NaAgCo2O4 (C2/m, #12) by PET-MAD-S 1.6 (machine-learned potential) => V/N 9.9 Å3/atom
PbBr2 (lead(II) bromide) (P4_2/mnm, #136), (100) facet, 7.0 Å slab by HSE06@PBE (remark: doubtful: the step to a band edge, which was taken from another method's bands, may not hold here) => theoretical band-gap energy 3.81 eV [measured: bulk PbBr2 (Pnma): band gap 4.23 eV (from exciton spectrum)]
CuZnSe2 (R3m, #160), substitutional P on the Se site (PSe) (next to 3 Cu and 1 Zn), 7.14% P doping by DFT (PBEsol) => N(E) within ~0.4 eV of EF 0.478 states/eV per atom
ordered Si0.5Ge0.25Sn0.25 (Pmm2, #25), neutral Sn-on-Si antisite (SnSi) (next to 2 Si and 2 Sn), 32-atom supercell at +2% (001) epitaxial strain, {001} in tetragonal indexing by revTPSS => theoretical energy gap between occupied and unoccupied states 0.057 eV
SnGe2W3O15 (Cm, #8) by SevenNet-l3i5 (machine-learned potential) => B0 150 GPa
Cd4SeSTe2 (Pm, #6) by Stillinger-Weber (force field) => alloy formation enthalpy from the P3m1 parent compounds Cd2STe and Cd2SeTe 0.190 meV/atom
Zn3Cd5S4Se2Te2 (Cm, #8) by DFT (PBEsol) (remark: doubtful: the gap is so narrow that the bands may be inverted) => electron band mass 0.08 mₑ
Cd5S2SeTe2 (Cm, #8) by DFT (PBE) => theoretical energy gap between occupied and unoccupied states 0.061 eV
ordered Cd0.25Zn0.75S(010) slab (Amm2, #38), 4.7 Å slab by DFT-LDA => work function Φ 5.17 eV
MoSTe (Cm, #8), 2D form, 3L by rVV10 => electron band mass 0.75 mₑ
tetragonal Fe2B (I4/mcm), (101) surface, 4.8 Å film by DFT (PBEsol) => total magnetic moment per atom 1.38 μ_B/atom
TiOCl (Pmmn), sheet, 1 layer by DFT-LDA (remark: doubtful: it includes the strain energy of another functional's geometry) => heat of formation -2.63 eV atom⁻¹
PtNiSi2 (Pmc2_1, #26) by DFT-LDA => unit cell dimension a 3.429 angstrom, lattice constant b 5.736 angstrom, c 5.311 angstrom, density 9.856 g cm⁻³, mean NN distance 2.298 angstrom, closest atom–atom distance 2.275 angstrom
alpha-silicon nitride (P31c, #159), substitutional O on the N site (ON) (site 4 of 4), substituted fraction x = 1/16 by DFT-LDA => unit cell dimension a 7.762 angstrom, c 5.607 angstrom, doped-site bond distance d_avg, averaged over the 3 nearest neighbours 1.793 angstrom, volume change per atom 0.614 %
NbMo2CN2 (P3m1) by DFT (PBEsol) => N(E) within ~0.4 eV of EF 0.307 states/eV per atom
ordered In0.5Ga0.5Se (P3m1, #156), 2D form, 2L by PBE+D3(BJ) => theoretical band-gap energy 1.06 eV
rock-salt tin antimonide (Fm-3m, #225) by DFT (PBE) => heat of formation 0.01 eV atom⁻¹
Cs2O (caesium oxide) (R-3m, #166), (11-20) facet, 8.5 Å slab by DFT (PBE) => surface formation energy 0.13 J m-2
Ti2NbCN2 (Immm, #71) by DFT (PBE) => N(E) within ~0.2 eV of EF 0.364 states/eV per atom
rock-salt aluminum arsenide by PET-OMat-S (machine-learned potential) => GH 39.17 GPa, E_Hill 99.81 GPa, elastic modulus C11 149.0 GPa, elastic modulus C12 35.99 GPa, elastic modulus C44 30.54 GPa, Poisson's ratio (Voigt–Reuss–Hill average) 0.274 [measured: AlAs (F-43m): shear modulus 44 GPa, Young's modulus 116 GPa; AlAs (zincblende, F-43m): Poisson's ratio 0.26]
Cu2O (copper(I) oxide) (Pn-3m, #224), (111) facet, 5.0 Å slab by DFT (PBEsol) => IP 5.32 eV [measured: ionisation energy 5.62 eV (cuprite, simple cubic, (111) face, 300 K, photoemission with 6 eV laser light)]
PdNiGeSi (Pmm2), (110) surface, 7.1 Å film by DFT (PBE) => work function Φ 4.71 eV
ordered Mg0.5Zn0.5O (P3m1, #156), neutral Zn vacancy defect (VZn) (site 1 of 3), 36 atoms/cell by DFT (r2SCAN) => theoretical maximum gap around the Fermi energy 2.221 eV, theoretical energy gap between occupied and unoccupied states 0.000 eV [measured: Mg0.5Zn0.5O (alloy): band gap 4.5 eV (film)]
NiSi (nickel monosilicide) (Pmmn, #59) by DFT (PBE) => heat of formation -0.45 eV atom⁻¹ [measured: NiSi (Pnma): formation enthalpy -86.1 kJ/mol (298 K)]
LaTeF(100) slab (P4/nmm, #129), 4.3 Å slab by DFT (PBEsol) => conduction band minimum below the vacuum level 3.40 eV
ordered Ga0.5Al0.5N(11-20) slab (R3m, #160), 9.4 Å slab by DFT-LDA => conduction band minimum below the vacuum level 3.87 eV
BiInAsSb (R3m), (11-20) surface, 8.2 Å film by DFT-LDA => work function Φ 4.29 eV
HfTaNbC3 (I4mm, #107) by PET-MAD-S 1.6 (machine-learned potential) => B0 250 GPa
SiGe (P1), C substituting for Ge (site 4 of 4), 1 in 16 by HSE06@PBE => theoretical maximum gap around the Fermi energy 0.960 eV, theoretical energy gap between occupied and unoccupied states 0.960 eV [measured: Si0.5Ge0.5 (alloy, amorphous): optical gap 1.43 eV (film, hydrogenated a-Si,Ge:H, about 50 at.% Ge, magnetron sputtered, Tauc plot)]
SiO2 (I41/amd), (100) surface, 5.3 Å film by PBE0@PBE => IP 8.70 eV [measured: SiO2 (amorphous): ionisation energy 9.4 eV]
Cu2ZnSiSe4 (copper zinc silicon selenide) (I-4, #82), substitutional Al on the Zn site (AlZn), substituted fraction x = 1/4 by PBEsol+D3 (remark: doubtful: it includes the strain energy of another functional's geometry) => ΔE_sub 0.60 eV
ordered Hf0.5Zr0.5C (R-3m, #166), substitutional N on the C site (NC), substituted fraction x = 1/14 by DFT (PBEsol) => N(E) within ~0.4 eV of EF 0.155 states/eV per atom